With PBEsol, we obtain for an Ag atom occupying a Pd lattice site (Ag(Pd)) (site 3 of 3) in Pd5Zn6 in C2/m (on 1 of 15 sublattice sites) an electronic density of states near the Fermi level (within about 0.4 eV) of 0.318 states/eV per atom.
Calculations on Ca2CuF8 in C2/m with SevenNet-0+D3(BJ) (machine-learned potential) (remark: without LO-TO splitting) yield a highest-frequency Γ mode without LO–TO splitting of 530 cm-1.
Calculations on a Li atom occupying a Zr lattice site (Li(Zr)) in rocksalt zirconium nitride (with 6.25% lithium) with HISS yield an electronic density of states near the Fermi level (within about 0.4 eV) of 0.254 states/eV per atom.
With PBEsol, we obtain for SrCaZn2Cl8 in I-4 a K_0 of 40 GPa.
With PBEsol, we obtain for neutral antisite Sn on the Se sublattice (Sn(Se)) (next to 3 Pb and 3 Sn) in Pb2SnS2Se in P1 (36-atom supercell, elemental reference states) a defect formation energy of 2.0 eV.
Calculations on the (11-20) surface of Zr4InSiC2 in P-6m2 (5.0 Å film) with r2SCAN yield an electronic density of states near the Fermi level (within about 0.2 eV) of 0.707 states/eV per atom.
With r2SCAN, we obtain for PtSbSe in P2_13 a lattice constant a of 6.391 angstrom. Measurements on PtSbSe (P213) find a = 6.33 Å.
Calculations on Au substituting for Mg in MgO in Fm-3m (1 in 16) with optB88-vdW yield a total spin magnetic moment of the cell of 1 μB and a maximum local spin moment of 0.473 μB.